First-principles data

Crystal	Symmetry	Case	observed	Method	Remark	Result
Ga5Al3As7Sb	Pm	Be substituting for Al (site 1 of 3), 1 in 6	-	r²SCAN	-	substitutional energy 1.11 eV
Pd2AlS3 (palladium aluminum sulfide)	Cm	-	-	PET-MAD-S 1.6 (machine-learned potential)	-	B_0 81 GPa
intermetallic MgLaCoAl2	P4/mmm	Pt-for-Co substitution, 1 out of 8	-	r²SCAN	-	substitutional energy -1.47 eV
HfTiPt2Se8 (hafnium titanium platinum selenide)	C2	neutral Ti on the Pt site (site 1 of 2), supercell size: 36 atoms, reference: pure elements	-	HSE06+D3(BJ)	doubtful: it includes the strain energy of another functional's geometry	energy of formation -2.54 eV
intermetallic BaNi2Ga2(100) slab	I4/mmm	film thickness 6.2 Å	-	r²SCAN+rVV10	-	work function Φ 3.37 eV
Ca3Pd2Ga3Ge (calcium palladium gallium germanide)	P-62m	-	-	PET-OMAD-S (machine-learned potential)	-	wavenumber of the lowest-lying optical phonon at the Brillouin zone centre (negative if imaginary) 78.33 cm^-1
Ta4FeP (tantalum iron phosphide)	P4/mcc	-	-	PBEsol+DMFT	-	maximum long-time d-shell magnetic moment in the paramagnetic phase 0.192 μ_B; maximum instantaneous local moment of a d shell 1.731 μ_B
monoclinic InVO4	C2/m	Hf-for-In substitution (site 2 of 2), 1 out of 4	-	LDA	-	net magnetic moment of the simulation cell (spin only) 0.999 μ_B; largest on-site spin moment 0.340 μ_B
Cu1 F1 Se1 Sr1(100) slab	P4/nmm	film thickness 4.0 Å	-	HSE	-	surface energy per unit area 0.52 J/m^2
TaNb3O10 (tantalum niobium oxide)	P1	neutral O vacancy (site 10 of 10), 28-atom supercell	-	HSE	-	mean outward NN displacement Δr around the defect -0.005 Å; largest displacement of a host atom 0.227 Å
Ca1 Cl1 S1 Tl1	R3m	two-dimensional crystal, 1 layer thick	-	TASK	doubtful	IP 7.40 eV
RbAg3S2 (rubidium silver sulfide)	C2/m	-	-	HSE	-	computed widest band gap in the vicinity of the Fermi level 1.170 eV; computed electronic gap between occupied and empty levels 1.170 eV
monoclinic HfO2	P2_1/c	-	smallest direct gap = 5.61 eV (monoclinic, powder, 300 K, diffuse reflectance)	sX-LDA	-	computed minimum vertical band gap 5.312 eV
intermetallic CuPd6AuSn4	P-3m1	-	-	r²SCAN	-	a-axis length 4.547 Å; unit cell dimension c 11.31 Å; mass density 11.27 g/cm^3; average nearest-neighbour interatomic distance 2.686 Å; minimum nearest-neighbour distance 2.647 Å
V3Pd4	Cmmm	-	-	HSE	-	N(E) within ~0.4 eV of E_F 0.694 states/eV per atom
CaZrIr2Al	I-4m2	(100) surface, 4.2 Å film	-	vdW-DF3-opt1	doubtful: it includes the strain energy of another functional's geometry	surface energy per unit area 1.52 J/m^2
B2 CoSi	-	Ta-for-Co substitution, 1 out of 16	-	r²SCAN+rVV10	-	N(E) within ~0.4 eV of E_F 0.276 states/eV per atom; DOS spin polarization near E_F -3.34 %; net magnetic moment of the simulation cell (spin only) 11.92 μ_B; largest on-site spin moment 0.969 μ_B
Li3BiO4	P2/c	neutral Li vacancy (site 2 of 3), 32-atom cell, from the pure elements	-	r²SCAN	-	energy of formation 5.29 eV
intermetallic IrRh(100) slab	Pmmn	film thickness 12.1 Å	-	r²SCAN	-	average nearest-neighbour interatomic distance 2.618 Å; film thickness measured between the outermost atomic centers 10.63 Å; minimum nearest-neighbour distance 2.552 Å
intermetallic TiNi2Al5	I4/mmm	neutral C at an interstitial site, supercell size: 32 atoms, reference: pure elements	-	AM05	doubtful: it includes the strain energy of another functional's geometry	energy of formation 0.67 eV
UOs3B2 (uranium osmium boride)	P6/mmm	neutral Os on the U site, 36-atom supercell	-	GGA-PBEsol	-	mean outward NN displacement Δr around the defect -0.027 Å; largest displacement of a host atom 0.283 Å
In2AlGa3Se6	Cm	-	-	HSE06+D3	-	mean atomic volume 26.9 Å^3/atom
Ti4Ru5Ga	P4/mmm	Si substituting for Ga, 1 in 4	-	r²SCAN	-	N(E) within ~0.4 eV of E_F 0.239 states/eV per atom
Sc2NiAs (scandium nickel arsenide)	Amm2	(010) surface, film thickness 5.5 Å	-	LDA	-	work function Φ 4.02 eV